Computed values

Within PBE+D3(BJ), LaYGeI2 in P2/m is found to have an average volume per atom of 34.1 Å^3/atom.
ordered AlAs0.75Sb0.25 in Amm2 was studied in PET-MAD-S 1.6 (machine-learned potential), where its average volume per atom equals 24.5 Å^3/atom.
As measured, Cs2CuNbSe4 (Fddd) has a volume of 33.39 Å³/atom (293 K, diffraction). Cs2CuNbSe4 in Fddd was studied in MACE-MPA-0 (machine-learned potential), where its average volume per atom equals 36.1 Å^3/atom.
Within PET-OMAD-S (machine-learned potential), ScTaPb3Ge in C2 is found to have an average volume per atom of 22.1 Å^3/atom.
Within GFN1-xTB (tight binding), AlIn2Ga9N12 in P31m is found to have an average volume per atom of 13.5 Å^3/atom.
Within PBEsol, YNi2Rh3 in Cmmm is found to have an average volume per atom of 15.0 Å^3/atom.
CsVAs2Te7 in C2 was studied in PBE, where its average volume per atom equals 42.9 Å^3/atom.
Experimentally, Sb2Se2Te (R3m) has a volume of 28.79 Å³/atom (diffraction). Within PBE+D3(BJ), Sb2Se2Te in R3m is found to have an average volume per atom of 27.9 Å^3/atom.